formula; space group; system; method; remark; result; experiment
CaSrSn2O6; P4/mmm; -; PET-OMat-S (machine-learned potential); -; average volume per atom 13.7 Å^3/atom; -
TiP2S6; Fdd2; -; PBE; -; "a-axis lattice constant 8.221 angstrom; lattice parameter b 11.48 angstrom; c lattice constant 21.33 angstrom; volumetric mass density 1.993 g/cm^3; average nearest-neighbor distance 2.085 angstrom"; a = 7.44, b = 10.842, c = 21.535 Å (diffraction, on the paper's own axes)
ZnSiO3; Imm2; under biaxial strain of -2.4% in the (100) plane; rigid-ion Morse (force field); -; "strain-induced change in total energy 12.89 meV per atom; average in-plane stress (σxx + σyy)/2 (tensile > 0) -9.904 GPa"; -
V; Im-3m; at 5 GPa; r2SCAN+rVV10; -; average volume per atom 12.9 Å^3/atom; V (Im-3m) at ambient pressure: volume 13.83 Å³/atom (298 K, diffraction)
Co3PtSi4; R3; -; MACE-MPA-0 (machine-learned potential); -; "G_Hill 78.89 GPa; modulus of elasticity (Hill average) 212.3 GPa; C11 337.8 GPa; C12 174.7 GPa; C13 166.7 GPa; C33 368.4 GPa"; -
Ca3CTe; Pm-3m; -2.25% [001] uniaxial strain, lateral dimensions fixed; PBE; -; theoretical bandgap energy 0.00 eV; -
Ba3ScNiO6; R-3c; -; PBE+U; -; "a-axis lattice constant 10.27 angstrom; c lattice constant 11.20 angstrom"; -
ZrSi5Ge6; C2; -; PBE; doubtful: it includes the strain energy of another functional's geometry; enthalpy of formation 0.18 eV/atom; -